Computed values

With HSE06, we obtain for CaHfO3 in Imma, No. 74 a calculated band gap of 5.72 eV.
With PBEsol+D3(BJ), we obtain for Si3P4 in Fd-3m, No. 227 a formation energy of -0.07 eV/atom.
With r²SCAN, we obtain for chalcopyrite CuInS2 in I-42d (+1.5% biaxial strain in the (001) plane) a volume of 21.4 Å³/atom. In the lab, unstrained CuInS2 (I-42d) shows a volume of 21.22 Å³/atom (diffraction).
With PBEsol, we obtain for LaIn2BiTe3S in Pm a bulk modulus of 26 GPa.
Calculations on Ba2PtAu in Amm2, No. 38 (under an applied pressure of 6 GPa) with r2SCAN+SOC yield a density of states within about 0.2 eV of the Fermi level of 0.546 states/eV per atom and a mean Fermi velocity of 5.179 10⁵ m/s.
With r²SCAN, we obtain for CeBr2I in Cmcm, No. 63 (at the lattice parameters of AcBr2I) a magnetic moment of 0.25 μB/atom.
Calculations on Al8Cu3Ir in P422 with PBEsol yield a density of states within about 0.4 eV of the Fermi level of 0.378 states/eV per atom, a shear modulus (Hill average) of 46.09 GPa, a Young's modulus (Hill average) of 122.4 GPa, a highest zone-centre vibration of the computed cell of 341.7 cm⁻¹, a Poisson's ratio (Hill average) of 0.328 and a longitudinal speed of sound in a polycrystal of 5.674 km/s.
Calculations on Ti6PdSn in Pm-3, No. 200 with r2SCAN+SOC yield a volume of 16.9 Å³/atom.
Calculations on SiHF3 in Cmc2_1, No. 36 (under an applied pressure of 3 GPa) with r2SCAN+D3(BJ) yield a lowest optical phonon at the zone centre (negative if imaginary) of 70.66 cm⁻¹.
Calculations on ordered In0.75Al0.25P in Pm, No. 6 with CHGNet 0.3.0 (machine-learned potential) (remark: without LO-TO splitting) yield a highest zone-center phonon of 296 cm-1.
Calculations on Ga4NAs2Sb in I-4 with HSEsol+SOC (remark: doubtful: the gap is so narrow that the bands may be inverted) yield an electron effective mass of 0.05 m_e.
With r²SCAN, we obtain for FeMnNi in I4mm, No. 107 (at the lattice parameters of FePdNi) a magnetic moment of 2.44 μB/atom.
Calculations on Ta2Fe3Ni in R-3m, No. 166 with PET-OMat-S (machine-learned potential) yield a bulk modulus of 181 GPa.
With LDA, we obtain for In2Ga2PAs3 in P3m1, No. 156 (+3.6% [0001] uniaxial strain) a volume of 24.6 Å³/atom.
With r2SCAN+D3(BJ), we obtain for ordered CaGa0.5Al0.5 in R3m, No. 160 (remark: doubtful: differences from other cells or methods may come from unequal k-meshes, smearings or other settings; without LO-TO splitting) a highest zone-center phonon of 353 cm-1.
Calculations on Pb2CdSnTe4 in R3m, No. 160 (-1% [0001] uniaxial strain) with HSE06 yield a calculated smallest direct gap of 0.919 eV, an energy relative to the unstrained cell of 0.470 meV/atom and a uniaxial stress, positive in tension of -0.420 GPa.
With PET-OMAD-S+D3(BJ) (machine-learned potential), we obtain for BiTeCl in P6_3mc, No. 186 a mean lattice thermal conductivity at 300 K of 2.337 W/(m K), a lattice thermal conductivity across the c axis at 300 K of 2.969 W/(m K), a lattice thermal conductivity along the c axis at 300 K of 1.073 W/(m K) and a mean lattice thermal conductivity at 300 K with a single isotope of each element of 2.349 W/(m K).
With HISS+SOC, we obtain for WPtCu in P4/nmm, No. 129 ((110)-plane biaxial strain: +1%) a calculated band gap of 0.00 eV.
Calculations on MoP in P-6m2, No. 187 ((11-20)-plane biaxial strain: +1.5%) with r²SCAN yield a volume of 14.7 Å³/atom. In experiments on unstrained MoP (P-6m2), the volume is 14.35 Å³/atom (diffraction).
With OFR2, we obtain for LaGe in Pnma a calculated band gap of 0.00 eV. In experiments on LaGe (Pnma), the band gap is 0 eV (a metal, no gap).
With PBEsol, we obtain for MgCN2 in R-3m (+1% uniaxial strain along [0001], other dimensions held) an energy relative to the unstrained cell of 1.136 meV/atom and a uniaxial stress, positive in tension of 3.747 GPa.
Calculations on Ti4Ta4CrMo in P-1 with optPBE-vdW yield a formation energy of -0.01 eV/atom.
Calculations on YScCuAg in F-43m, No. 216 (at the lattice parameters of YScAuAg) with LDA yield a calculated band gap of 0.00 eV.
With PET-OMAD-S (machine-learned potential), we obtain for In2Ga2AsSb3 in P-4m2, No. 115 a volume of 29.9 Å³/atom.